Q: What does DFT-PBEsol give for rock-salt strontium oxide(0 0 1) surface (Fm3̄m) (7.7 Å film)?
A: The mean distance to the nearest neighbour is 2.511 Å, the distance between the film's outermost nuclei is 5.069 Å and the shortest distance between two atoms is 2.488 Å.

Task: estimate the PW91 result for a neutral missing Ga atom (site 2 of 3) in InGa₃As₂Sb₂ (P3m1) (under +1.6% of biaxial strain in the (0001) plane, 32-atom cell, from the pure elements) (remark: doubtful: it includes the strain energy of another functional's geometry).
Answer: formation energy 2.16 eV

Task: estimate the DFT-PBE result for ZnIn2Te3Se (Cm) (remark: doubtful: it includes the strain energy of another functional's geometry).
Answer: energy of mixing from ZnIn2Se4 and ZnIn2Te4 in the I-42m structure 6.310 meV/atom

Task: estimate the HSE06@PBE result for the (010) surface of SnGe2STe2 (Cm) (8.4 Å film).
Answer: electron affinity 3.81 eV

Task: estimate the DFT-PBE result for baddeleyite-type titanium dioxide(0 0 1) surface (10.0 Å film) (remark: doubtful: the cells may differ in a second way, such as a distortion that only some of them made, so their differences needn't come from the stated change).
Answer: surface energy 0.52 J/m²
In experiments on TiO2 (rutile, P42/mnm), the mean surface energy is 2.2 J/m² (calorimetry).

Q: What does DFT-PBEsol give for lanthanum aluminum gallium oxide (La₂AlGaO₆) (C2/m)?
A: The bulk modulus is 187 GPa.

Q: What does SevenNet-0 (machine-learned potential) give for nickel ruthenium silicide (NiRuSi₄) (P4/mmm) (remark: doubtful: the cell and its end members may not have kept one structure)?
A: The energy of mixing from NiSi2 and RuSi2 in the Fm-3m structure is -55.36 meV/atom.

Q: What does DFT-PBE give for neutral antisite Si on the Sn sublattice (site 2 of 2) in Sn₂GeSiO₈ (Cmm2) (24-atom cell, from the pure elements)?
A: The formation energy is -1.76 eV.

Task: estimate the DFT-HSE06 result for a sheet of hafnium pentatelluride (Cmcm) (2 layers) (remark: doubtful: the step to a band edge, which was taken from another method's bands, may not hold here).
Answer: work function 4.37 eV

Task: estimate the DFT-PBEsol result for a neutral Si vacancy (next to 4 Ge) in Si2CGe (P3m1) (32-atom cell).
Answer: mean outward shift of the defect site's first shell of neighbours -0.418 Å and largest shift of a host atom 0.468 Å

Task: estimate the HSE06@PBE result for calcium iodide (Pnnm).
Answer: calculated band gap 4.73 eV
Measurements on CaI2 (P-3m1) find a band gap of 6.0 eV.

Task: estimate the DFT-PBEsol result for substitutional Sc on the Lu site in CsCl-type LuIr (6.25% Sc) (remark: doubtful).
Answer: density of states within about 0.4 eV of the Fermi level 0.361 states/eV per atom

Task: estimate the optB86b-vdW result for the (001) surface of WMo2Si6 (C222) (19.7 Å film).
Answer: work function 4.38 eV

Q: What does DFT-PBE give for a (110) film of molybdenum cobalt silicide (MoCoSi) (about 8 Å thick (on the ordered crystal's own axes))?
A: The electron affinity is 4.70 eV.

Q: What does MACE-MPA-0 (machine-learned potential) give for 4H-Ag (P63/mmc)?
A: The volume is 18.0 Å³ per atom.
In experiments on Ag (P63/mmc), the volume is 18.04 Å³/atom (diffraction).

Q: What does DFT-PBEsol give for the (1 1 0) surface of scandium gallium nitride (Sc₂GaN₃) (I4/mmm) (6.6 Å film)?
A: The mean distance to the nearest neighbour is 2.122 Å, the distance between the film's outermost nuclei is 4.412 Å and the shortest distance between two atoms is 2.031 Å.

Q: What does DFT-PBEsol give for YLuSi₂O₇ (C2)?
A: The electron effective mass is 0.48 electron masses.

Task: estimate the optB88-vdW result for rock-salt lithium chloride(1 1 0) surface (Fm3̄m) (3.6 Å film).
Answer: ionization energy 7.04 eV

Q: What does DFT-r2SCAN give for ordered InP₀.₆Sb₀.₄ (Cm)?
A: The lattice constant a is 7.545 Å, the lattice constant b is 4.356 Å and the lattice constant c is 18.04 Å.

Task: estimate the DFT-PBE result for zirconium platinum silicide (ZrPtSi) (F4̄3m).
Answer: lattice constant a 6.131 Å, density 9.063 g/cm³, mean distance to the nearest neighbour 2.655 Å and shortest distance between two atoms 2.655 Å

Task: estimate the DFT-PBE result for a neutral Al vacancy in Ga2AlAs3 (P3m1) (54-atom cell) (remark: doubtful).
Answer: net spin moment of the cell 0.500 μB and largest spin moment on one atom 0.047 μB

Q: What does HSE06@PBE give for a sheet of SnPtS₂Se₂ (P2/m) (2 layers)?
A: The ionization energy is 6.38 eV.

Task: estimate the DFT-r2SCAN result for substitutional Bi on the Ge site (site 1 of 3) in ordered Ge₀.₇₅Si₀.₂₅O₂ (Pmmm) (1 in 9).
Answer: lattice constant a 2.887 Å, lattice constant b 6.277 Å, lattice constant c 6.257 Å, mean distance from the doped site to its 6 nearest neighbours 2.093 Å and change in volume per atom 5.537 %

Task: estimate the PBE+D3 result for Al₂NP(112̄0) surface (R3m) (5.2 Å film).
Answer: ionization energy 5.19 eV